BaMgCu2V2O8 in P-3 was studied in PBEsol (remark: without LO-TO splitting), where its highest phonon wavenumber at q = 0 (without LO–TO splitting) equals 835 cm-1.

Within PET-OMat-S (machine-learned potential), IrPt2Al3 in Cmmm (remark: without LO-TO splitting) is found to have a highest phonon wavenumber at q = 0 (without LO–TO splitting) of 306 cm-1.

Measurements on Si0.5Ge0.5 (diamond-type random alloy, Fd-3m) find a highest zone-centre phonon of 490 cm⁻¹ (film, 300 K, Raman scattering). SiGe in R-3m (+1% biaxial strain in the (11-20) plane) was studied in GFN1-xTB (tight binding) (remark: without LO-TO splitting), where its highest phonon wavenumber at q = 0 (without LO–TO splitting) equals 426 cm-1.

ordered Ba0.5Sr0.5SO4 in R-3 was studied in PBEsol (remark: without LO-TO splitting), where its highest phonon wavenumber at q = 0 (without LO–TO splitting) equals 1145 cm-1.

Within PBEsol, Pb2HfSnO6 in Imm2 (remark: without LO-TO splitting) is found to have a highest phonon wavenumber at q = 0 (without LO–TO splitting) of 796 cm-1.

Within BEEF-vdW, TiCu3 in P4/mmm (remark: without LO-TO splitting) is found to have a highest phonon wavenumber at q = 0 (without LO–TO splitting) of 247 cm-1.

When GaN (F-43m) is measured, the highest zone-centre phonon is 552 cm⁻¹. Within r²SCAN+D4, zinc-blende GaN (remark: without LO-TO splitting) is found to have a highest phonon wavenumber at q = 0 (without LO–TO splitting) of 552 cm-1.

Within HSE06, Sr2CuO3 in Immm (uniaxially strained by +2% along [001], zero transverse strain) (remark: without LO-TO splitting) is found to have a highest phonon wavenumber at q = 0 (without LO–TO splitting) of 515 cm-1.

Within r²SCAN, antiperovskite Co3InN (remark: doubtful; without LO-TO splitting) is found to have a highest phonon wavenumber at q = 0 (without LO–TO splitting) of 545 cm-1.

Within r²SCAN, Cr3Si-type V3Pt (+0.75% [110] uniaxial strain) (remark: without LO-TO splitting) is found to have a highest phonon wavenumber at q = 0 (without LO–TO splitting) of 272 cm-1.

Ta4Au in I4/m (+2% (110) biaxial strain) was studied in EAM (force field) (remark: without LO-TO splitting), where its highest phonon wavenumber at q = 0 (without LO–TO splitting) equals 145 cm-1.

BaAuIn3 in I4mm (-2% biaxial strain in the (110) plane) was studied in HSE06 (remark: without LO-TO splitting), where its highest phonon wavenumber at q = 0 (without LO–TO splitting) equals 155 cm-1.

Y2BiO2 in I4/mmm (+1.5% [100] uniaxial strain) was studied in PBEsol (remark: without LO-TO splitting), where its highest phonon wavenumber at q = 0 (without LO–TO splitting) equals 534 cm-1.

SrPbSb2O4Cl2 in Amm2 was studied in PBEsol (remark: without LO-TO splitting), where its highest phonon wavenumber at q = 0 (without LO–TO splitting) equals 573 cm-1.

Within PBEsol, Ba2HFI2 in P-4m2 (+1.6% uniaxial strain along [110]) (remark: without LO-TO splitting) is found to have a highest phonon wavenumber at q = 0 (without LO–TO splitting) of 756 cm-1.

Within HSE06, ScNbMoGa in P4mm (+0.5% (110) biaxial strain) (remark: without LO-TO splitting) is found to have a highest phonon wavenumber at q = 0 (without LO–TO splitting) of 278 cm-1.